Calculated properties

r2SCAN+rVV10 run on InP3O9 in Cc finished: V/N = 13.0 A^3/atom [observed: volume = 13.12 Å³/atom (diffraction)]
DFT-PBEsol run on Ti4NbBi4 in I4/m, No. 87 finished: V/N = 22.2 A^3/atom
r2SCANh run on Mn5O8 in C2/m, No. 12 finished: V/N = 10.3 A^3/atom [observed: volume = 10.42 Å³/atom (diffraction)]
DFT-r2SCAN run on CrB-type HfAl finished: V/N = 18.7 A^3/atom
DFT-r2SCAN run on Ti5NbC6 in C2/m, No. 12 finished: V/N = 10.3 A^3/atom
DFT-r2SCAN run on Mo4N3 in P6_3/mmc, No. 194 finished: V/N = 10.9 A^3/atom
DFT-r2SCAN run on O-form P2O5 finished: V/N = 12.7 A^3/atom [observed: volume = 12.45 Å³/atom (diffraction)]
DFT-r2SCAN run on RbMg4As3 in P4/mmm, No. 123 finished: V/N = 26.1 A^3/atom
DFT-r2SCAN run on PtTe5 in P2/m finished: V/N = 30.1 A^3/atom
DFT-r2SCAN run on Sm3Mg2Al in P4/mmm, No. 123 finished: V/N = 27.4 A^3/atom
DFT-r2SCAN run on Sm2Ir2Al in Immm, No. 71 finished: V/N = 21.0 A^3/atom
DFT-r2SCAN run on Ti2Mn4Al3 in P-3m1, No. 164 finished: V/N = 14.2 A^3/atom